Simulation summary

ordered GaSb₀.₁₂₅As₀.₈₇₅ (space group F-43m); HSE06; formation energy per atom: -0.4 eV per atom
Ti2VPd (space group Fm-3m); r2SCAN; mean formation energy of a set of vacancies: 1.09 eV
CaGeB₂O₆ (space group R-3); r²SCAN+U, scaled to measurement; photoluminescence (PL) emission energy of divalent manganese from r2SCAN with a Hubbard U correction: 2.33 eV
Mn₉Zn₃O₁₆ (space group P-4m2); HSE06; average volume per atom: 11 Å³ per atom
CuNa₄TeO₆ (space group C2/c); r2SCAN; density: 4.45 g/cc; signed distance to the hull of all other phases (positive above): -19 meV atom⁻¹; cohesion energy: 3.86 eV per atom
PtNbSi (space group Pnma); r2SCAN; net magnetization: 0.0 μB/atom
AlTi₃C₄ (space group Pm-3m), Co interstitial defect; r2SCAN; relaxation volume of one Co interstitial: 15.2 Å³; change in total magnetic moment of the cell on adding one Co atom: 0.00 μ_B
K₂S₅ (space group P2₁2₁2₁); r²SCAN+rVV10; bulk modulus B0: 18 GPa
Ga₄BaO₇ (space group C2/c), Si atom occupying a Ga lattice site; a hydrogen-like model (on r²SCAN's band mass) (remark: a hydrogen-like estimate); donor ionisation energy EC − ED calculated with HSE06: 0.06 eV; depth of the deepest CTL from the closest band edge (HSE06 hybrid functional): 0.06 eV
Nb₂Sn₂O₇ (space group Cmc2₁); HSE06; average volume per atom: 14 Å³ per atom
ZnLiCl₃ (space group Cmc2₁); r2SCAN; formation energy per atom: -1.7 eV per atom
Bi₂Ge₂S₅ (space group P-3m1); r²SCAN+D4; net magnetization: 0.0 μB/atom
L12 Al₃Zr (space group Pm-3m), (221) surface; r2SCAN; work function: 4.2 eV [observed: Al3Zr (phase not stated): work function = 3.31 eV (1400 K, approximate)]
Ga₈Ag₃Ca₃ (space group Immm), (011) surface; r2SCAN; γ_surf: 0.9 J m-2
Rb₃Se₂H (space group P2₁/c); r²SCAN+rVV10; density: 3.42 g/cc; signed distance to the hull of all other phases (positive above): 40 meV atom⁻¹; cohesion energy: 2.72 eV per atom
In3AsP2 (space group Cc), P vacancy; the study of a defect in DD-RSH-CAM (with r²SCAN+rVV10's lattice and size correction); defect acceptor ionization energy EA − EV from DD-RSH-CAM: 0.99 eV; absolute offset of the deepest phosphorus vacancy level from the nearest band edge with the DD-RSH-CAM hybrid functional: 0.15 eV; donor ionisation energy EC − ED calculated with DD-RSH-CAM: 0.13 eV
Mo₂ScO₆ (space group P2₁/c), (11-1) surface; r2SCAN; γ_surf: 0.9 J m-2
Ca12HfTi11(BO3)24 (space group P-1); HSE06; calculated band-gap energy: 4.9 eV
SbS₂ (space group C2/m); rev-vdW-DF2; formation energy per atom: -0.3 eV per atom
ordered Mg₀.₈Zn₀.₂Se (space group P2₁); r²SCAN+rVV10; average volume per atom: 25 Å³ per atom
CaPd2Cu (space group I4/mmm), (116) surface; r2SCAN; γ_surf: 0.9 J m-2
MnAu₃I₆O₁₈ (space group P-1); HSE06; calculated smallest direct gap: 1.50 eV
ordered Sc₁.₅In₀.₅N (space group P6₃/mmc); r²SCAN+rVV10; net magnetization: 0.0 μB/atom
Sm6MoO12 (space group R-3); HSE06 (remark: 4f levels left out); calculated band-gap energy: 3.5 eV
SnCu₂SeS₂ (space group Cmc2₁); HSE06; calculated smallest direct gap: 0.59 eV
trigonal GeSb₄Te₇, (10-13) surface; the study of adsorption in HSE06+D4 (starting from r²SCAN+D4's structures); CO adsorption energy (HSE06+D4): -0.13 eV
Na2ZrS3 (space group C2/m), (021) surface; r2SCAN; γ_surf: 0.5 J m-2
ReCd₈Hg₇Te₈S₈ (space group P1); r²SCAN+rVV10; highest magnetic moment on any atom: 1.40 μ_B; magnetic polarization J: 0.00 T; energy advantage of parallel spin alignment over the best alternative arrangement: -4 meV per magnetic atom
η-Al₂NiTi₃N; r2SCAN; formation energy per atom: -1.0 eV per atom
Nb₃WP₆O₂₄ (space group R3); r2SCAN; density: 3.50 g/cc; signed distance to the hull of all other phases (positive above): 2 meV atom⁻¹; cohesion energy: 5.91 eV per atom
Magnéli phase V₇O₁₃, (103) surface; r²SCAN+U+rVV10; γ_surf: 0.9 J m-2
PtTi (space group P-6m2), spin-paired calculation; r2SCAN; average volume per atom: 16 Å³ per atom [observed: PtTi (Pm-3m): volume = 16.26 Å³/atom (diffraction)]